DFT results

Compound	Space group	System	Theory	Remark	Result	experimental value
Cs4V5O12	P-3m1	-	PBE+U	-	net spin moment 0.24 μ_B/atom	-
rutile MnF2	-	-	PET-OMat-S (machine-learned potential)	-	volume 13.8 A^3/atom	volume 13.11 Å³/atom (diffraction)
Mn5Si3-type Ta5Si3	-	-	revPBE	-	average DOS within approximately ±0.4 eV of the Fermi level 0.626 states/eV per atom	-
Ca2Hg3Ge	R-3m	+3% [11-20] uniaxial strain, lateral dimensions fixed	PET-OMat-S (machine-learned potential)	-	elastic strain energy 4.450 meV atom⁻¹; uniaxial stress (tension positive) 1.726 GPa	-
CsGeBrI2	P4/mmm	cell parameters taken from CsGeClI2	rev-vdW-DF2	-	bulk modulus 26 GPa	-
PbBe3O4	P-62c	-	MACE-MPA-0 (machine-learned potential)	without LO-TO splitting	highest phonon wavenumber at q = 0 (without LO–TO splitting) 880 cm^-1	-
YScInN3	P3m1	-	PBE	without LO-TO splitting	highest phonon wavenumber at q = 0 (without LO–TO splitting) 573 cm^-1	-
MgBe2As2	P-3m1	cell parameters taken from MgBe2P2	PBEsol+D3	doubtful	C44 32.32 GPa; Poisson's ratio (Hill) 0.310; longitudinal sound velocity vl (polycrystalline) 6.641 km/s; S-wave velocity of the polycrystalline material 3.482 km/s; Debye temperature ΘD from the average sound velocity 483.6 K	-
SiO2	Fddd	-0.5% equibiaxial strain in (001)	BLYP	-	volume 14.3 A^3/atom	unstrained SiO2 (P3221): volume 12.55 Å³/atom (diffraction)
TiOCl	Pmmn	+3% equibiaxial strain in (001)	r2SCAN+D3(BJ)	-	unit cell dimension a 3.343 Å; unit-cell edge length b 4.117 Å; lattice constant c 7.223 Å; D_calc 3.317 g/cm³; average distance from each atom to its closest neighbor 2.165 Å; maximum distance from Ti to its first-shell neighbors 2.060 Å	TiOCl (Pmmn): a = 3.38, b = 3.79, c = 8.03 Å (diffraction, on the paper's own axes); unstrained TiOCl (Pmmn): density 3.14 g/cm³ (298 K)
Ag3Bi2PS6	P-3m1	-	PBE	-	D_calc 6.380 g/cm³; average distance from each atom to its closest neighbor 2.733 Å; unit cell dimension a 3.903 Å; lattice constant c 19.03 Å; average distance from the P site to its 6 nearest neighbors 2.598 Å	-
cubic Sr2ZnMoO6	-	-2% equibiaxial strain in (110)	PBE	-	electron effective mass m* 1.56 m_e	-
W3MoO12	Cm	-	r²SCAN	doubtful	electron effective mass m* 0.42 m_e	-
KSr2AsCl2	P-6m2	-	PET-MAD-S 1.6 (machine-learned potential)	-	E_form -1.97 eV/atom	-
NaCrTeS4	P2/m	[010] axis strained uniaxially by -3%	SevenNet-0 (machine-learned potential)	-	elastic strain energy 2.881 meV atom⁻¹; uniaxial stress (tension positive) -1.292 GPa	-
NbSnBi	Cc	-	LDA	-	calculated band gap 0.00 eV	-
Cs4Sn3S3	Fmm2	-	SCAN	doubtful: it includes the strain energy of another functional's geometry	E_form -0.73 eV/atom	-
Pb2Si4CGe5	P3m1	external pressure of 4.5 GPa	LDA	-	volume 19.1 A^3/atom	-
WP	Fm-3m	external pressure of 10 GPa	PET-OMat-S (machine-learned potential)	-	volume 14.7 A^3/atom	WP (Pnma) at ambient pressure: volume 14.39 Å³/atom (diffraction)
Rb2Fe2P2O9	P-1	-	r²SCAN	-	net spin moment 0.00 μ_B/atom	-
Li2NbBiO6	R-3	+3% equibiaxial strain in (0001)	PBE	-	strain along the (0001) plane normal -2.902 %	-
Ta5NbN3	Cm	+1% equibiaxial strain in (001)	LDA	-	average DOS within approximately ±0.2 eV of the Fermi level 0.357 states/eV per atom; elastic strain energy 3.923 meV atom⁻¹; avg. in-plane stress (+ = tension) 4.686 GPa	-
rhombohedral BaTiO3	R3m	+2% biaxial strain in the (0001) plane	PBE	-	static k value 28.3	unstrained BaTiO3 (trigonal, R3m): static permittivity 500 (173 to 203 K, approximate, below 1e8 Hz)
PbVO3	P4mm	-	PW91	-	maximum local spin moment 0.897 μB	-